Ta$_2$VB$_2$ [P4/mbm] by DFT-r2SCAN => atomic volume 11.6 Å³ per atom
RbAu [Fm-3m] by r2SCAN+rVV10 => atomic volume 40.1 Å³ per atom; vs experimental value: RbAu (Pm-3m): volume 34.64 Å³/atom (diffraction)
Ti$_4$Pt$_4$AlGe$_3$ [P$\bar{4}$3m] by DFT-r2SCAN => atomic volume 17.6 Å³ per atom
Mn3Al4Ge2 [Immm] by DFT-r2SCAN => atomic volume 14.2 Å³ per atom
LiBa3CeMgCd4As7 [Pm] by DFT-r2SCAN => atomic volume 27.5 Å³ per atom
La3BiPd4O10 [Pm] by DFT-r2SCAN => atomic volume 14.1 Å³ per atom
Ti$_5$BeSb$_3$ [P6$_3$/mcm], no spin by r2SCAN+rVV10 => atomic volume 17.0 Å³ per atom
GeTa$_2$SbS$_4$ [P$\bar{3}$m1] by vdW-DF3-opt2 => atomic volume 20.1 Å³ per atom
Sr$_2$NbO$_4$ [I4/mmm] by DFT-PBEsol => atomic volume 14.3 Å³ per atom
CuCdPtTiO$_6$ [P222$_1$] by r2SCAN+rVV10 => atomic volume 11.1 Å³ per atom
La2Cu2O5 [P42/m] by r2SCAN+U => atomic volume 13.6 Å³ per atom; vs experimental value: La2Cu2O5 (Pbam): volume 12.53 Å³/atom (diffraction)
Cu$_2$ZnNiTe$_4$ [I$\bar{4}$2m] by r2SCAN+rVV10 => atomic volume 25.1 Å³ per atom
MgZr$_3$N$_4$ [I4/mmm] by DFT-r2SCAN => atomic volume 11.7 Å³ per atom
Bi$_2$O$_3$ [Pbcn] by r2SCANh => atomic volume 17.9 Å³ per atom; vs experimental value: Bi2O3 (P-421c): volume 16.88 Å³/atom (diffraction)
YbS$_2$ [Pa$\bar{3}$] by DFT-r2SCAN => atomic volume 23.3 Å³ per atom; vs experimental value: YbS2 (P4/nmm): volume 19.06 Å³/atom (diffraction)
FeAlF$_5$ [Immm] by r2SCAN+U => atomic volume 11.8 Å³ per atom; vs experimental value: volume 11.71 Å³/atom (diffraction)